r2SCAN predicts that Ca₄AgO₅ (I4/m, #87) (remark: the magnetic order is undecided) has a largest atomic magnetic moment of 0.05 μ_B, a μ0M of 0.02 T, a magnitude of the spin polarisation of the Fermi-level density of states of 60 % and a FM stabilisation energy against the most favourable competing order of 2 meV per magnetic atom.
r2SCAN predicts that Ti₃Co₂Cu₂Sb₄ (R-3m, #166) has a largest atomic magnetic moment of 0.32 μ_B, a μ0M of 0.00 T, a magnitude of the spin polarisation of the Fermi-level density of states of 0.00 % and a FM stabilisation energy against the most favourable competing order of -7 meV per magnetic atom.
In the lab, Fe(IO3)3 (P63) shows an ordered moment of 4.08 μB (for Fe, 1.6 K, neutron powder diffraction). r²SCAN+U gives Fe(IO₃)₃ (P6₃, #173) a largest atomic magnetic moment of 4.03 μ_B, a μ0M of 0.00 T and a FM stabilisation energy against the most favourable competing order of -6 meV per magnetic atom.
r2SCAN gives Gd₂Cu₂O₅ (Pbam, #55) a largest atomic magnetic moment of 6.88 μ_B, a μ0M of 0.00 T and a FM stabilisation energy against the most favourable competing order of -60 meV per magnetic atom.
r2SCAN gives TcCo (Pmma, #51) a largest atomic magnetic moment of 1.32 μ_B, a μ0M of 0.00 T, a magnitude of the spin polarisation of the Fermi-level density of states of 0.00 % and a FM stabilisation energy against the most favourable competing order of -53.7 meV per magnetic atom.
r²SCAN+rVV10 gives Bi₂VTe₄ (R-3m, #166) (remark: the magnetic order is undecided) a largest atomic magnetic moment of 2.70 μ_B, a μ0M of 0.16 T and a FM stabilisation energy against the most favourable competing order of 0.0 meV per magnetic atom.
r²SCAN+rVV10 predicts that CsHoCoSe₃ (Cmcm, #63) (remark: 4f moments left out) has a largest atomic magnetic moment of 2.30 μ_B, a μ0M of 0.00 T and a FM stabilisation energy against the most favourable competing order of -53 meV per magnetic atom.
r²SCAN+U gives MnSnGeO₆ (P4₂nm, #102) a largest atomic magnetic moment of 2.64 μ_B, a μ0M of 0.38 T and a FM stabilisation energy against the most favourable competing order of 1 meV per magnetic atom.
r2SCAN predicts that Fe₂Pd (Fd-3m, #227) has a largest atomic magnetic moment of 2.91 μ_B, a μ0M of 1.77 T, a magnitude of the spin polarisation of the Fermi-level density of states of 53 % and a FM stabilisation energy against the most favourable competing order of 184 meV per magnetic atom.
r2SCAN predicts that BaMn₃ (P6₃/mmc, #194) has a largest atomic magnetic moment of 3.94 μ_B, a μ0M of 0.00 T, a magnitude of the spin polarisation of the Fermi-level density of states of 0.00 % and a FM stabilisation energy against the most favourable competing order of -139 meV per magnetic atom.
r2SCAN predicts that Fe₇GaTe₈ (C2, #5) has a largest atomic magnetic moment of 3.21 μ_B, a μ0M of 0.00 T and a FM stabilisation energy against the most favourable competing order of -127 meV per magnetic atom.
r²SCAN+rVV10 predicts that OsW₂Te₄ (C2/m, #12) (remark: the magnetic order is undecided) has a largest atomic magnetic moment of 0.28 μ_B, a μ0M of 0.00 T, a magnitude of the spin polarisation of the Fermi-level density of states of 0.00 % and a FM stabilisation energy against the most favourable competing order of -3 meV per magnetic atom.